First-principles data

Calculations on A7 P (-2% (0001) biaxial strain) with MS-B86bl yield a calculated band gap of 0.00 eV. Experiment gives unstrained P (black phosphorus (orthorhombic, layered), Cmce) a band gap of 0.26 eV (77 K, scanning tunnelling spectroscopy).